First-principles data

MgZr3 (space group No. 221)
functional: EAM (force field)
average volume per atom: 22.5 Å3/atom

fluorite-type CoSi2 (space group No. 225), +0.75% biaxial strain in the (001) plane
functional: DFT (PBEsol)
average volume per atom: 12.6 Å3/atom
lab value: unstrained CoSi2 (Fm-3m): volume 12.87 Å³/atom (diffraction)

ordered GaTe0.5Se0.5 (space group No. 160), at 2 GPa
functional: MACE-MPA-0+D3(BJ) (machine-learned potential)
average volume per atom: 25.6 Å3/atom

RuNbO4 (space group Cmmm)
functional: DFT (PBE)
average volume per atom: 11.5 Å3/atom

SnHfO4 (space group No. 113)
functional: DFT (r2SCAN)
average volume per atom: 12.3 Å3/atom

ordered CdTe0.25Se0.5S0.25 (space group No. 111)
functional: DFT (PBEsol)
average volume per atom: 28.7 Å3/atom

Sr3Fe2O5Br2 (space group No. 139), +0.5% biaxial strain in the (001) plane
functional: PBE+D3(BJ)
remark: not the ground state
average volume per atom: 16.4 Å3/atom
lab value: unstrained Sr3Fe2O5Br2 (I4/mmm): volume 16.56 Å³/atom (diffraction)

SrCaZrPtO6 (space group No. 47)
functional: CHGNet 0.3.0 (machine-learned potential)
average volume per atom: 13.6 Å3/atom

orthorhombic NiGe (space group Pnma), +1.6% uniaxial strain along [100]
functional: MACE-MPA-0 (machine-learned potential)
average volume per atom: 13.7 Å3/atom
lab value: unstrained NiGe (Pnma): volume 13.40 Å³/atom (diffraction)

Cs3Bi7Se12 (space group No. 8), +1% uniaxial strain along [100]
functional: PET-OMat-S+D3(BJ) (machine-learned potential)
average volume per atom: 32.9 Å3/atom
lab value: unstrained Cs3Bi7Se12 (Cm): volume 33.29 Å³/atom (293 K, diffraction)

BaW6O18 (space group P6mm)
functional: PET-MAD-S 1.6 (machine-learned potential)
average volume per atom: 14.3 Å3/atom

CoNi2Si6 (space group No. 164)
functional: SevenNet-0 (machine-learned potential)
average volume per atom: 13.2 Å3/atom

zincblende InAs (space group No. 216), at 4 GPa
functional: DFT (PBE)
average volume per atom: 27.5 Å3/atom
lab value: InAs (F-43m) at ambient pressure: volume 27.79 Å³/atom (diffraction)

Ga3PAs2 (space group No. 44)
functional: DFT (r2SCAN)
average volume per atom: 21.9 Å3/atom

Al8C3Si3 (space group No. 8), +3% biaxial strain in the (001) plane
functional: MACE-MPA-0 (machine-learned potential)
average volume per atom: 15.3 Å3/atom

ordered In0.5Ga0.5As0.5Sb0.5 (space group No. 160)
functional: DFT (r2SCAN)
average volume per atom: 28.7 Å3/atom

Li2CdPd (space group Fm-3m)
functional: DFT (PBE)
average volume per atom: 15.2 Å3/atom

TiTaRuAl (space group No. 47)
functional: DFT (PBEsol)
average volume per atom: 15.1 Å3/atom

HfZr2SiO8 (space group C2/m)
functional: DFT (PBEsol)
average volume per atom: 11.3 Å3/atom

tetragonal BaO2, -1.5% uniaxial strain along [110]
functional: DFT (r2SCAN)
average volume per atom: 16.5 Å3/atom
lab value: unstrained BaO2 (I4/mmm): volume 16.52 Å³/atom (diffraction)

CuAl5 (space group No. 164)
functional: DFT (r2SCAN)
average volume per atom: 15.1 Å3/atom

CdCl2-type CoCl2 (space group No. 166), +1.6% uniaxial strain along [11-20]
functional: vdW-DF-C09
average volume per atom: 18.4 Å3/atom
lab value: unstrained CoCl2 (R-3m): volume 21.09 Å³/atom (diffraction)

Ga4Al4N7P (space group Cm)
functional: PET-OMat-S (machine-learned potential)
average volume per atom: 12.2 Å3/atom

Pt3CuAl4 (space group No. 146)
functional: DFT (PBEsol)
average volume per atom: 14.2 Å3/atom